Simulation summary

As measured, CuInS2 (I-42d) has a band gap of 1.5 eV (chalcopyrite, 298 K). According to hybrid DFT (HSE06), roquesite (copper indium sulfide) has a theoretical minimum direct energy gap of 1.220 eV. At the rev-vdW-DF2 level, a sheet of PbV2O6 (space group C2/m) (2 layers) shows a cleavage energy of 0.72 J m-2. According to hybrid DFT (HSE06), a neutral oxygen-site vacancy (next to 1 Cu, 2 Ga and 1 In) in Cu2GaInO4 (space group Pmma, #51) (32-atom cell) has a theoretical max. energy gap near EF of 2.176 eV and a theoretical energy of the lowest unoccupied state relative to the highest occupied state of 2.176 eV. At the DFT (r2SCAN) level, a neutral nitrogen interstitial in chi-Co3W (24-atom cell) shows a near-Fermi-level density of states (DOS, window half-width ≈ 0.4 eV) of 0.660 states/eV per atom, a spin polarization ratio near the Fermi energy of 1.28 %, a net magnetic moment of the simulation cell (spin only) of 10.45 Bohr magnetons and a largest single-site spin moment (m_max) of 0.818 Bohr magnetons. In the lab, bulk SiO2 (amorphous, fused silica) shows a band gap of 8.9 eV. At the PBE0@PBE level, the (100) surface plane of silica (SiO2) (space group P21, #4) (13.0 Å film) shows a theoretical electronic band gap of 4.75 eV. At the DFT-LDA level, the (11-20) surface of Al2O3 (space group R3m) (7.5 Å film) shows a valence band maximum below the vacuum level of 6.87 eV. At the DFT (PBE) level, magnesite (magnesium carbonate) (space group R-3c, #167) shows a theoretical max. energy gap near EF of 4.970 eV and a theoretical energy of the lowest unoccupied state relative to the highest occupied state of 4.970 eV. According to PBE+D3, the GaIn2P3(11-20) surface (space group P3m1, #156) (8.1 Å film) has a valence band maximum below the vacuum level of 5.22 eV. According to r2SCAN+D4, a sheet of H4MgCdO4 (space group C2/m) (2 layers) has an electron effective mass m* of 0.47 m₀. At the DFT (PBE) level, the CoNiSi4(101) surface (space group P4/mmm, #123) (12.4 Å film) shows an average nearest-neighbor distance ⟨dNN⟩ of 2.306 Å, a film thickness measured between the outermost atomic centers of 10.72 Å and a shortest interatomic distance of 2.272 Å. According to DFT-LDA, Br2IP3Zn6 (space group P31m, #157) has an atomic volume of 23.2 Å^3/atom. At the r2SCAN+D4 level, the (11-20) surface of Ga2Al2Sb3As (space group R3m) (8.7 Å film) (remark: doubtful: it includes the strain energy of another functional's geometry) shows a specific surface energy of 0.66 J m-2. At the DFT (r2SCAN) level, neutral arsenic on the indium site (site 4 of 4) in As6In7Sb (space group I-4m2, #119) (28-atom cell) shows an avg. 1NN radial relaxation around the defect (+ outward, − inward) of -0.021 Å and a largest host-atom relaxation distance of 0.057 Å. At the r2SCAN+D3(BJ) level, a chlorine dopant on a sulfur site (site 2 of 3) in SSeSn (space group P3m1, #156) (1 in 12) shows an energy of substitution of -0.26 eV. Experimentally, bulk Bi2STe2 (R-3m) has a band gap of 0.22 eV (polycrystal, from the Seebeck coefficient against temperature). At the PBE+D3 level, a freestanding sheet of Bi2STe2 (space group R-3m, #166) (2 layers) shows a theoretical electronic band gap of 0.58 eV. According to DFT (PBEsol), an iron dopant on a cobalt site in Co2NiSi6 (space group P-3m1, #164) (25% Fe) has a lattice parameter a of 3.763 Å, a length of lattice vector c of 9.272 Å, a mean distance between the dopant and its 8 nearest neighbours of 2.301 Å and a change in average atomic volume of 0.306 %.